{"formula": "LiNaSe", "sg": "P4/nmm, no. 129", "xc": "PET-MAD-S 1.6+D3(BJ) (machine-learned potential)", "c44 [GPa]": 20.86, "polycrystalline Poisson's ratio ν (Hill average)": 0.235, "polycrystalline P-wave velocity [km s⁻¹]": 4.498, "aggregate shear-wave velocity V_S [km s⁻¹]": 2.647, "Θ_D (elastic) [K]": 316.5}
{"formula": "BiNaS2", "sg": "I41/amd, no. 141", "xc": "DFT (PBEsol)", "electron effective mass m* [m_0]": 0.14}
{"formula": "CsCl-type AlRu", "case": "-2.4% biaxial strain in the (001) plane", "xc": "revTPSS", "remark": "without LO-TO splitting", "maximum zone-center phonon frequency (no LO-TO splitting) [cm⁻¹]": 350}
{"formula": "SSeZr", "case": "atomically thin sheet", "xc": "GFN1-xTB (tight binding)", "average in-plane Young's modulus Y_2D [N/m]": 44.98}
{"formula": "AlF5Ni", "sg": "C2/m, no. 12", "xc": "PBEsol+U", "magnetic moment per atom [μB/atom]": 0.00}
{"formula": "tetragonal rutile O2V", "case": "+0.8% biaxial strain in the (100) plane", "xc": "DFT (PBEsol)", "magnetic moment per atom [μB/atom]": 0.33}
{"formula": "VMoN2", "sg": "P4/mmm", "xc": "RPBE", "electronic density of states near the Fermi level (within about 0.2 eV) [states/eV per atom]": 0.822, "⟨v_F⟩ [10⁵ m/s]": 3.566, "spin polarization P close to the Fermi level [%]": 16.21, "largest single-site spin moment (m_max) [μ_B]": 1.031}
{"formula": "AlAsGaIn2P3", "sg": "Pmm2, no. 25", "case": "at 2 GPa", "xc": "DFT (PBE)", "remark": "doubtful", "low-frequency dielectric constant": 13.2}
{"formula": "BaCaTi2O6", "sg": "Imm2", "case": "-1% biaxial strain in the (100) plane", "xc": "DFT (PBEsol)", "a [Å]": 5.550, "lattice parameter b [Å]": 7.724, "c lattice constant [Å]": 5.592, "density ρ [g/cm3]": 5.114, "average nearest-neighbor distance ⟨d_NN⟩ [Å]": 2.040, "smallest first-neighbour distance of oxygen [Å]": 1.904}
{"formula": "Hf3Si8Ti", "sg": "C222, no. 21", "case": "+3% biaxial strain in the (001) plane", "xc": "PET-MAD-S 1.6 (machine-learned potential)", "volume per atom [Å^3/atom]": 16.2}
{"formula": "MnO6Ti2Zn", "sg": "R3, no. 146", "case": "+2.25% shear strain between [1-100] and [11-20]", "xc": "DFT (PBE)", "largest single-site spin moment (m_max) [μ_B]": 4.230, "strain energy per atom [meV atom⁻¹]": 1.258, "shear stress [GPa]": 1.664}
{"formula": "NiSi2", "sg": "Fm-3m", "case": "at 4 GPa", "xc": "GFN1-xTB (tight binding)", "remark": "without LO-TO splitting", "maximum zone-center phonon frequency (no LO-TO splitting) [cm⁻¹]": 218}
{"formula": "Fe3ZnC", "sg": "Pm-3m", "xc": "WC", "formation enthalpy [eV atom⁻¹]": -0.02}
{"formula": "Ge3NaP3", "sg": "Pmc21, no. 26", "case": "-2% biaxial strain in the (001) plane", "xc": "DFT (PBE)", "volume per atom [Å^3/atom]": 22.9, "experiment": "unstrained Ge3NaP3 (Pmc21): volume = 22.51 Å³/atom (93 K, diffraction)"}
{"formula": "B3 AlP", "case": "-0.8% biaxial strain in the (110) plane", "xc": "GFN1-xTB (tight binding)", "volume per atom [Å^3/atom]": 21.3}
{"formula": "W2MoO9", "sg": "Cmmm", "case": "-2.25% uniaxial strain along [010], other dimensions held", "xc": "HSE06@PBE", "theoretical E_gap [eV]": 1.88}